DFT results

| Compound | Symmetry | Case | Method | Average volume per atom [Å³ per atom] | observed |
|---|---|---|---|---|---|
| ordered SnS₀.₇₅Se₀.₂₅ | I4/mmm | - | r2SCAN+SOC | 25.2 | - |
| chalcopyrite AgAlS₂ | - | ε_biax = -1.2% in the (001) plane | PBEsol | 20.5 | unstrained AgAlS2 (I-42d): volume = 20.80 Å³/atom (diffraction) |